DFT results

Compound; Symmetry; Functional; Result; measured
hafnium zirconium nitride Hf₃Zr₂N₅; No. 166; MACE-MPA-0 (machine-learned potential); "elastic constant C44 147.8 GPa; Poisson's ratio (Hill average) 0.294"; -
TaVRu₂ intermetallic; No. 123; PET-MAD-S 1.6 (machine-learned potential); "elastic constant C44 47.14 GPa; Poisson's ratio (Hill average) 0.360; longitudinal speed of sound in a polycrystal 4.800 km/s; transverse speed of sound in a polycrystal 2.247 km/s; elastic Debye temperature 307.9 K"; -
ferroelectric LiNbO3; R3c; PBEsol; "elastic constant C44 59.55 GPa; Poisson's ratio (Hill average) 0.260; longitudinal speed of sound in a polycrystal 6.648 km/s; transverse speed of sound in a polycrystal 3.784 km/s; elastic Debye temperature 570.2 K"; C44 60 GPa (single crystal), Poisson's ratio 0.25, longitudinal speed of sound 6.57 km/s (acoustic velocity for backward Brillouin scattering), transverse speed of sound 3600 m/s (single crystal, quasi-shear wave, about 5 deg from Z axis in Y-Z plane), Debye temperature 583 K (4 to 10 K, calorimetric, niobium-rich crystal, heat capacity)
RuCuAl₂ intermetallic; No. 123; PET-OMAD-S (machine-learned potential); elastic constant C44 102.0 GPa; -
titanium dioxide (anatase); -; MACE-MPA-0 (machine-learned potential); "elastic constant C44 53.43 GPa; Poisson's ratio (Hill average) 0.357; longitudinal speed of sound in a polycrystal 8.175 km/s; transverse speed of sound in a polycrystal 3.857 km/s; elastic Debye temperature 567.5 K"; "TiO2 (P42/mnm): Poisson's ratio 0.28 (296 K, purity 99.6%, sample density 4.01 g/cm3), longitudinal speed of sound 9.26 km/s (Voigt-Reuss-Hill average of measured elastic constants); TiO2 (rutile, P42/mnm): transverse speed of sound 5.137 km/s (single crystal, 298 K, Hill average from single-crystal constants, ultrasonic pulse), Debye temperature 760 K"
gallium scandium oxide GaScO₃; No. 148; MACE-MPA-0+D3(BJ) (machine-learned potential); "elastic constant C44 78.43 GPa; Poisson's ratio (Hill average) 0.322; longitudinal speed of sound in a polycrystal 7.635 km/s; transverse speed of sound in a polycrystal 3.915 km/s; elastic Debye temperature 590.5 K"; -
strontium platinum oxide Sr₂Pt₃O₈; No. 166; SevenNet-0 (machine-learned potential); "elastic constant C44 34.40 GPa; highest zone-centre vibration of the computed cell 584.9 cm⁻¹; Poisson's ratio (Hill average) 0.361; longitudinal speed of sound in a polycrystal 4.732 km/s; transverse speed of sound in a polycrystal 2.208 km/s; elastic Debye temperature 302.2 K"; -
RbTi₂CP; No. 99; PET-OMat-S (machine-learned potential); "elastic constant C44 4.62 GPa; Poisson's ratio (Hill average) 0.347"; -
beta-tin nitride; No. 176; PET-MAD-S 1.6+D3(BJ) (machine-learned potential); "elastic constant C44 30.23 GPa; highest zone-centre vibration of the computed cell 764.1 cm⁻¹; Poisson's ratio (Hill average) 0.382; Vickers hardness (empirical estimate) 4.542 GPa; longitudinal speed of sound in a polycrystal 5.174 km/s; transverse speed of sound in a polycrystal 2.260 km/s"; Sn3N4 (Fd-3m): Vickers hardness 11 GPa (load 1 N)
magnesium cadmium zinc sulfide MgCdZn₃S₅; No. 160; PET-OMat-S (machine-learned potential); elastic constant C44 22.05 GPa; -
cesium thallium indium iodide Cs₄TlIn₃I₈; No. 164; PET-OMAD-S (machine-learned potential); "elastic constant C44 9.59 GPa; highest zone-centre vibration of the computed cell 75.00 cm⁻¹; energy of mixing from CsTlI2 and CsInI2 in the P-3m1 structure -0.234 meV/atom; Poisson's ratio (Hill average) 0.347; longitudinal speed of sound in a polycrystal 1.981 km/s; transverse speed of sound in a polycrystal 0.959 km/s"; -
titanium molybdenum nitride TiMoN₂; No. 187; MACE-MPA-0 (machine-learned potential); elastic constant C44 86.12 GPa; -